First-principles data

r2SCAN gives Cl_O (next to 1 Hf and 2 Nb) in HfNb2VO8 (Cmmm, #65) (1 in every 16 substituted) a cell parameter a of 6.599 Å, a lattice constant b of 7.170 Å, a lattice parameter c of 6.210 Å, a ⟨dNN⟩ (dopant site, 3-fold coordination) of 2.538 Å and a per-atom volume change ΔV/V0 of 5.450 %.
r2SCAN predicts that Sb substituting for Si in SiGe3C4 (Cm) (16.7% Sb) has a cell parameter a of 11.89 Å, a lattice constant b of 3.226 Å, a lattice parameter c of 5.543 Å, a ⟨dNN⟩ (dopant site, 4-fold coordination) of 2.131 Å and a per-atom volume change ΔV/V0 of 2.186 %.
Experimentally, Sr2ScRuO6 (C2/m) has b = 5.627 Å (powder, combined neutron and synchrotron X-ray Rietveld refinement, on the paper's own axes). r2SCAN gives Sr2ScRuO6 (C2/m) (remark: not the ground state) a cell parameter a of 9.743 Å, a lattice constant b of 5.626 Å and a lattice parameter c of 5.672 Å.
Measurements on LiSbS2 (R-3) find a = 13.902, c = 9.207 Å (experimental cell quoted from the ICSD). r2SCAN gives LiSbS2 (R-3, #148) a cell parameter a of 14.02 Å and a lattice parameter c of 9.395 Å.
PBEsol gives Sn6AsTe3S2 (C2/m, #12) a cell parameter a of 7.332 Å, a lattice constant b of 12.73 Å and a lattice parameter c of 7.358 Å.
r2SCAN+D3(BJ) gives TeSe2 (C2, #5) a cell parameter a of 7.647 Å, a lattice constant b of 4.273 Å and a lattice parameter c of 5.329 Å.
r2SCAN predicts that Ni_Co in V2Mn3CoSi2 (R3m, #160) (1 in every 4 substituted) has a cell parameter a of 3.961 Å, a lattice parameter c of 19.39 Å, a ⟨dNN⟩ (dopant site, 8-fold coordination) of 2.456 Å and a per-atom volume change ΔV/V0 of 0.212 %.
r2SCAN predicts that Ru2CoNi2Al5 (P4/mmm, #123) has a cell parameter a of 2.947 Å, a lattice parameter c of 14.22 Å, a D_calc of 6.903 g/cc, an avg. NN distance rNN of 2.509 Å and a minimum atomic pair distance r_min of 2.481 Å.